First-principles data

crystal  symmetry  system  functional  remark  result  expt.
BaSnS3  C2/m  -  DFT-r2SCAN  -  E_f -1.30 eV/atom  -
GeLa5Si2  Fmmm  V_La^{×} (14-fold site), calculated in a cell of 32 atoms  DFT-r2SCAN  -  density of electronic states g(E) within roughly 0.4 eV on either side of the Fermi level 0.853 states/eV per atom  -
GaAl5Sb6  R3  -  DFT-HSE06  -  lattice constant a 7.528 angstrom; lattice parameter c 21.47 angstrom  -
Fe4CoSi (iron cobalt silicide)  -  thin (101)-oriented layer, approximately 11 Å thick, indexed in the ordered unit cell, with Ni on the outermost Fe sites  DFT-HSE06  -  density of electronic states g(E) within roughly 0.2 eV on either side of the Fermi level 0.238 states/eV per atom; spin polarization near the Fermi level -13.61 %; largest atomic spin magnetic moment 3.143 μ_B  -
Ni-Ti compound NiTi  Pnma  (0 1 0) surface plane, 8.1 Å thick film  HSEsol  doubtful: it includes the strain energy of another functional's geometry  surface energy σ 2.60 J m-2  -
Co4PtNiAl2  C2/m  Sn substituting for Al, 1 in 8  MACE-MPA-0 (machine-learned potential)  -  substitution energy 1.37 eV  -
La2Ni2O5 (lanthanum nickel oxide)  C2/c  -  optB88-vdW  doubtful: the moment doesn't fit the electron count, so bands are partly filled on this k-mesh  largest atomic spin magnetic moment 1.194 μ_B  -
Se5TaTeZr2  Cm  -  r2SCAN+D3(BJ)-ATM  -  density of electronic states g(E) within roughly 0.2 eV on either side of the Fermi level 0.354 states/eV per atom  -
Co-Pt-Ni compound Co2Pt5Ni3  C2/m  -  DFT-r2SCAN  doubtful: it includes the strain energy of another functional's geometry  E_f -0.14 eV/atom  -
Hf5ZrSe8 (hafnium zirconium selenide)  P1  -  PET-MAD-S 1.6 (machine-learned potential)  -  transverse elastic wave velocity in the polycrystal 2.260 km/s; Θ_D (elastic) 267.3 K  -
CsAgAu2Se2 (cesium silver gold selenide)  C2/m  Au_Ag^{×}, 36-atom cell, chemical potentials of the pure elements  vdW-DF  doubtful: it includes the strain energy of another functional's geometry  defect formation energy 0.29 eV  -
CoNi2InSb (cobalt nickel indium antimonide)  P-6m2  V_Sb^{×}, calculated in a cell of 30 atoms  DFT-HSE06  doubtful: the cells may be in different spin or electronic states, so their differences needn't come from the stated change  density of electronic states g(E) within roughly 0.4 eV on either side of the Fermi level 0.356 states/eV per atom  -
CN2O2Y2  P-3m1  (11-20) surface plane, 3.7 Å thick film  DFT-HSE06  -  calculated band-gap energy 4.56 eV  -
Sc-Zn-Ga compound ScZn2Ga2  I4/mmm  Tl_Ga, on 1 of 10 sublattice sites  DFT-PBEsol  -  density of electronic states g(E) within roughly 0.4 eV on either side of the Fermi level 0.277 states/eV per atom  -
Nb-Ga-Sn compound Nb5GaSn2  C2/c  -  DFT-PBEsol  doubtful: it relaxed to a cell whose proportions differ from the given one's by over 8%  volume 17.9 Å3/atom  Nb5GaSn2 (I4/mcm): volume = 18.13 Å³/atom (diffraction)
Ti5MnRh4  P4/mmm  -  DFT-r2SCAN  -  lattice constant a 2.985 angstrom; lattice parameter c 16.13 angstrom; calculated density 8.156 g/cm³; average nearest-neighbor distance ⟨d_NN⟩ 2.624 angstrom; closest atom–atom distance 2.547 angstrom  -